trigonal LaCu₂InO₄ (lanthanum copper indium oxide) [P3̄m1, No. 164] by SevenNet-0 (machine-learned potential) => volume per atom 16.5 Å³ per atom
WMo2STe3Se2 [Cm] by r2SCAN+rVV10 => volume per atom 23.3 Å³ per atom
rhombohedral intermetallic PdAu₂Zn₂ [R3̄m, No. 166], -1.5% equibiaxial strain in (0001) by MACE-MPA-0 (machine-learned potential) => volume per atom 15.9 Å³ per atom
trigonal intermetallic InAuNiSn [P3m1, No. 156], -0.75% equibiaxial strain in (112̄0) by PET-OMat-S (machine-learned potential) => volume per atom 20.1 Å³ per atom
D019 Ti3In [P63/mmc] by HISS => volume per atom 17.7 Å³ per atom
cubic CdSe [F4̄3m, No. 216], +1.2% equibiaxial strain in (110) by PET-OMAD-S (machine-learned potential) => volume per atom 28.5 Å³ per atom [experimental value: unstrained CdSe (P63mc): volume = 28.05 Å³/atom (diffraction)]
orthorhombic TaTlKCsSe₄ [I222, No. 23] by DFT (PBEsol) => volume per atom 33.4 Å³ per atom
InAlBi2 [P-4m2] by HISS+SOC => volume per atom 34.7 Å³ per atom
orthorhombic ZnGa₂PbN₄ (zinc gallium lead nitride) [Pmm2, No. 25] by DFT (r2SCAN) => volume per atom 12.9 Å³ per atom
K2CdSnS4 [I-4], at 0.5 GPa by optB88-vdW => volume per atom 28.3 Å³ per atom
Mg3BN3 [P63/mmc], -1.5% biaxial strain in the (0001) plane by hybrid DFT (HSE06) => volume per atom 12.1 Å³ per atom [experimental value: unstrained Mg3BN3 (P63/mmc): volume = 12.46 Å³/atom (diffraction)]
half-Heusler GaPtTa, under uniaxial strain of -1% in the [110] direction by DFT (r2SCAN) => volume per atom 18.1 Å³ per atom
tetragonal Pt₂Si (platinum silicide) [I4/mmm, No. 139] by DFT (PBEsol) => volume per atom 15.3 Å³ per atom [experimental value: volume = 15.49 Å³/atom (diffraction)]
SeO2 [P42/mbc] by r2SCAN+D3(BJ) => volume per atom 14.7 Å³ per atom [experimental value: volume = 14.65 Å³/atom (173 K, diffraction)]
monoclinic TiZrSnS₆ (titanium zirconium tin sulfide) [Cm, No. 8], -0.8% equibiaxial strain in (001) by rVV10 => volume per atom 22.2 Å³ per atom
tetragonal Cd₅S₃Te₂ [I4̄m2, No. 119], under uniaxial strain of -2.25% in the [001] direction by hybrid DFT (HSE06) => volume per atom 29.0 Å³ per atom